Benchmark for ZrFe4Si2 (P42/mnm)

Lattice constant a: calculated: r2SCAN 7.014 Å; PBEsol 6.841 Å; PBE 6.905 Å | experiment: 7.004 Å (X-ray diffraction); 6.992 Å (tetragonal ZrFe4Si2-type, powder x-ray diffraction)
Lattice constant c: calculated: PBE 3.725 Å; PBEsol 3.662 Å; r2SCAN 3.793 Å | experiment: 3.755 Å (tetragonal ZrFe4Si2-type, powder x-ray diffraction); 3.755 Å (X-ray diffraction)
Density: calculated: PBEsol 7.182 g/cm³; r2SCAN 6.601 g/cm³ | experiment: 6.63 g/cm³